Calculated properties

With GGA-PBEsol, we obtain for ordered WTe$_{0.75}$Se$_{1.25}$ in Cm, no. 8 a hole mass (harmonic mean over directions) of 1.044 m_e. With GGA-PBEsol, we obtain for 2H delafossite copper aluminum oxide (+2.4% uniaxial deformation along [11$\bar{2}$0]) (remark: doubtful) a hole mass (harmonic mean over directions) of 5.664 m_e. Measurements on unstrained CuAlO2 (delafossite 3R, R-3m) find a hole mass of 0.6 m_e (single crystal, in the basal plane, 300 K, ARPES). Calculations on SrAg2C2O6 in P-3 with LDA (remark: doubtful) yield a hole mass (harmonic mean over directions) of 2.401 m_e. With HSE, we obtain for ScHOSe in P2$_{1}$/m, no. 11 (same cell size and shape as LuHOSe) (remark: doubtful) a hole mass (harmonic mean over directions) of 0.679 m_e. Calculations on Rb2PdH6 in Fm-3m (+0.5% biaxial strain in the (001) plane) with mBJ (remark: doubtful) yield a hole mass (harmonic mean over directions) of 4.544 m_e. Calculations on GeBi$_{2}$Sb$_{2}$Te$_{7}$ in P$\bar{3}$m1, no. 164 with r²SCAN yield a hole mass (harmonic mean over directions) of 0.108 m_e. With r²SCAN, we obtain for Sr$_{2}$Al$_{2}$O$_{5}$ in Immm, no. 71 a hole mass (harmonic mean over directions) of 1.753 m_e. With GAM, we obtain for Zr2Se5S in Pm a hole mass (harmonic mean over directions) of 0.440 m_e. With r2SCAN+D3(BJ), we obtain for In$_{3}$GaSe$_{3}$S in Cm, no. 8 (biaxial ε$_{∥}$ = +1%, (100) plane) a hole mass (harmonic mean over directions) of 0.244 m_e, an energy relative to the unstrained cell of 1.545 meV/atom and a mean in-plane stress, positive in tension of 0.933 GPa. With PBEsol+D3(BJ), we obtain for C$_{5}$H$_{5}$FIN in P2$_{1}$/m, no. 11 (remark: doubtful) a hole mass (harmonic mean over directions) of 3.183 m_e. With TPSS, we obtain for wurtzite CdSe in P63mc (+2.25% shear strain between [11-20] and [0001]) a hole mass (harmonic mean over directions) of 0.225 m_e, an energy relative to the unstrained cell of 0.581 meV/atom and a shear stress of 0.280 GPa. In experiments on unstrained CdSe (P63mc), the hole mass is 0.6 m_e (density-of-states). Calculations on InGaAl2N4 in C2/m with r2SCAN+rVV10 yield a hole mass (harmonic mean over directions) of 0.862 m_e. Calculations on Cs$_{2}$LiCoI$_{6}$ in P$\bar{3}$m1, no. 164 with r²SCAN yield a hole mass (harmonic mean over directions) of 1.023 m_e. With MS1, we obtain for AgC4N3 in Ima2 a hole mass (harmonic mean over directions) of 2.677 m_e. Calculations on strontium trisulfide in Aea2, no. 41 (biaxial ε$_{∥}$ = -1.2%, (001) plane) with r²SCAN yield a hole mass (harmonic mean over directions) of 0.756 m_e, an energy relative to the unstrained cell of 1.396 meV/atom and a mean in-plane stress, positive in tension of -0.670 GPa. Calculations on BaZnO2 in P3121 (-1.6% biaxial strain in the (10-10) plane) with mBJ yield a hole mass (harmonic mean over directions) of 3.008 m_e.